First-principles data

Compound, Space group, System, experiment, Functional, Remark, Result
SnGa2O4, No. 40, -, -, GGA-PBEsol, -, volume 14.8 Å³ per atom
InCu3O2, No. 51, under 16 GPa, -, GGA-PBE, -, density of states within about 0.4 eV of the Fermi level 0.188 states/eV per atom
TaTi2VSi4, Pmm2, at 4 GPa, -, PET-MAD-S 1.6 (machine-learned potential), -, volume 14.1 Å³ per atom
HfSn2S5Se, -, "sheet, +1.5% in-plane biaxial strain", -, GGA-PBEsol, -, computed smallest direct gap 1.208 eV
Zr4Nb2C3N3, No. 164, "ordering with P-3m1 symmetry, 17% of pairs unlike", -, PET-OMat-S (machine-learned potential), -, energy relative to the P-3m1 order with 33% unlike pairs 10.67 meV/atom
ScGa2AlO6, R3, -3% biaxial strain in the (0001) plane, -, GW (G0W0 from PBE), -, computed smallest direct gap 6.701 eV
CsCu2Cl3, No. 63, "biaxial ε_∥ = +3%, (001) plane", unstrained CsCu2Cl3 (Cmcm): volume = 26.32 Å³/atom (diffraction), GGA-PBEsol, -, volume 26.5 Å³ per atom
InGaPAs, No. 160, "(0001) biaxial strain, ε_∥ = +1%, ε_⊥ = 0", -, PET-OMat-S (machine-learned potential), without LO-TO splitting, highest zone-center phonon frequency 320 cm⁻¹
LiV2O4, No. 11, "-4.5% uniaxial deformation along [001], cell otherwise fixed", -, GGA-PBE, -, net magnetic moment 0.43 μB per atom
CdSnTe3, No. 160, [1-100] axis strained uniaxially by +3%, -, GGA-PBE, -, mean transverse strain -1.002 %
defect chalcopyrite mercury gallium selenide, No. 82, "biaxial ε_∥ = +2%, (001) plane", -, r²SCAN, -, mean electron effective mass 0.14 electron masses
InP, P63mc, on the lattice of InAs, "InP (F-43m): highest zone-centre phonon = 304 cm⁻¹ (at room temperature, by Raman scattering, on a single crystal)", GGA-PBE, without LO-TO splitting, highest zone-center phonon frequency 269 cm⁻¹